Computed values

DFT-PBE gives cubic TiSiO4 (titanium orthosilicate) (space group F-43m, #216) a heat of formation of -2.92 eV/atom.
DFT-PBE gives tetragonal LuSi2NbO8 (space group I-4m2, #119) a mean atomic volume of 11.1 Å³/atom.
DFT-r2SCAN gives rhombohedral ZnIn5 (space group R32, #155) (+0.5% (0001) biaxial strain) a strain perpendicular to the (0001) plane of -0.468 %.
PET-OMat-S (machine-learned potential) predicts that tetragonal ordered Zr0.5Ti0.5S2 (space group P-4m2, #115) (under an applied pressure of 2 GPa) has a mean atomic volume of 19.2 Å³/atom.
PBE+D3(BJ) predicts that trigonal HfSnSSe3 (space group P3m1, #156) has a bulk elastic modulus of 36 GPa.
DFT-PBEsol predicts that cubic Ca3Au8 (space group Im-3m, #229) has a mean atomic volume of 21.8 Å³/atom.
PBEsol+D3(BJ) predicts that InGaAsSb (space group Pmm2) (-1.5% biaxial strain in the (010) plane) has a strain energy per atom of 4.746 meV atom⁻¹ and a mean in-plane normal stress in the tension-positive convention of -1.710 GPa.
GW (G0W0@PBE) predicts that monoclinic ordered Ge0.75Si0.25O2 (space group P2/m, #10) (under biaxial strain of +2% in the (100) plane, other dimensions fixed) has a computed direct band gap of 3.861 eV.
DFT-PBE predicts that epsilon-Fe2N-type ditungsten carbide (+2.4% (10-10) biaxial strain) has a mean density of states in a window of roughly ±0.2 eV centred on EF of 0.614 states/eV per atom.
DFT-PBE predicts that monoclinic PtNi3GeSi3 (space group Pm, #6) has a mean density of states in a window of roughly ±0.2 eV centred on EF of 0.301 states/eV per atom.
PBE0@PBE predicts that trigonal ordered In0.5Ga0.5AlS3 (space group P-3m1, #164) has a computed band gap of 2.45 eV.
DFT-PBE predicts that Ca2ZrSnO6 (space group P4/mmm) (at 2.5 GPa) has a computed direct band gap of 3.155 eV.
r²SCAN+D3(BJ)-ATM gives orthorhombic LiBiTeO6 (space group Imma, #74) a mean atomic volume of 15.3 Å³/atom.
DFT-PBE predicts that rhombohedral ordered Hf0.4Zr0.2Ti0.4N (space group R-3m, #166) (+1.5% strain applied along the [0001] axis) has a mean atomic volume of 11.0 Å³/atom.
PET-MAD-S 1.6 (machine-learned potential) gives AgInCuSn (space group Pm) a Voigt–Reuss–Hill shear modulus of 12.11 GPa, a Hill Young's modulus EH of 34.21 GPa, a Hill-averaged Poisson ratio of 0.412, a vL (polycrystal) of 3.123 km/s, a transverse sound velocity vt of the polycrystalline aggregate of 1.206 km/s and a Debye temperature ΘD from the average sound velocity of 149.5 K.
optB88-vdW predicts that monoclinic NbW3Se6Te2 (space group Pm, #6) (+1.6% strain applied along the [010] axis) has a strain energy per atom of 2.508 meV atom⁻¹ and a σ (uniaxial, tension positive) of 2.131 GPa.
DFT-r2SCAN gives an isolated sheet of CdCl2 (cadmium chloride) a CBM depth below vacuum of 3.70 eV.
DFT-PBE gives HfZrTiN3 (space group P3m1) (+1% uniaxial strain along [0001]) an avg. transverse strain εT of -0.301 %.
DFT (LDA) gives Hf2ZrTiSi4 (space group Pm) (+3% biaxial strain in the (001) plane) a mean density of states in a window of roughly ±0.2 eV centred on EF of 0.295 states/eV per atom.
DFT-PBE predicts that rhombohedral BiMnO3 (bismuth manganite) (space group R3, #146) (remark: not the ground state) has a heat of formation of -1.42 eV/atom.
revTPSS predicts that TiMo2 (space group Fmmm) has a mean density of states in a window of roughly ±0.2 eV centred on EF of 1.046 states/eV per atom and an average Fermi velocity of 4.505 10⁵ m/s.
DFT-PBE predicts that cubic ScH2 (scandium dihydride) (space group Fm-3m, #225) (in the unit cell of LuH2) has a mean density of states in a window of roughly ±0.2 eV centred on EF of 0.271 states/eV per atom and an average Fermi velocity of 5.100 10⁵ m/s.
DFT-PBEsol gives rhombohedral MgMn4S6 (space group R-3, #148) a mean atomic volume of 15.2 Å³/atom.
GFN1-xTB (tight binding) predicts that NiSi2 (space group Fm-3m) (+1% uniaxial strain along [111]) has a strain energy per atom of 0.014 meV atom⁻¹ and a σ (uniaxial, tension positive) of 0.186 GPa.
DFT (LDA) gives tetragonal ordered Si0.5Sn0.5 (space group I-4m2, #119) a mean density of states in a window of roughly ±0.2 eV centred on EF of 0.398 states/eV per atom and an average Fermi velocity of 12.64 10⁵ m/s.
DFT-r2SCAN predicts that cubic La2ScTiO6 (space group Fm-3m, #225) has a mean atomic volume of 12.8 Å³/atom.
r²SCAN+D3(BJ) gives trigonal VGe2Sb (space group P3m1, #156) (under an applied pressure of 6 GPa) a relative volume change of -9.602 %.
DFT-PBEsol gives monoclinic MnFe2Ni (space group C2/m, #12) (+1% (001) biaxial strain) (remark: doubtful) a magnetic moment per atom of 0.51 μB/atom.
PBE+D3(BJ) predicts that orthorhombic SiSe2 (silicon diselenide) (space group Ibam, #72) (-1.2% strain applied along the [001] axis) has a hole effective mass (harmonic mean over directions) of 1.187 m₀, a strain energy per atom of 1.241 meV atom⁻¹ and a σ (uniaxial, tension positive) of -1.061 GPa.
DFT (LDA) predicts that tetragonal H2O (water) (space group P42nm, #102) (+2.4% strain applied along the [001] axis) has a strain energy per atom of 0.320 meV atom⁻¹ and a σ (uniaxial, tension positive) of 0.905 GPa.
MACE-MPA-0 (machine-learned potential) gives monoclinic Ru3IrO8 (space group C2/m, #12) (-1.5% (001) biaxial strain) a strain energy per atom of 3.612 meV atom⁻¹ and a mean in-plane normal stress in the tension-positive convention of -3.430 GPa.
PET-OMAD-S (machine-learned potential) predicts that hexagonal ZrCo3B2 (space group P6/mmm, #191) has a mean atomic volume of 10.0 Å³/atom. When it is measured, the volume is 10.39 Å³/atom (diffraction).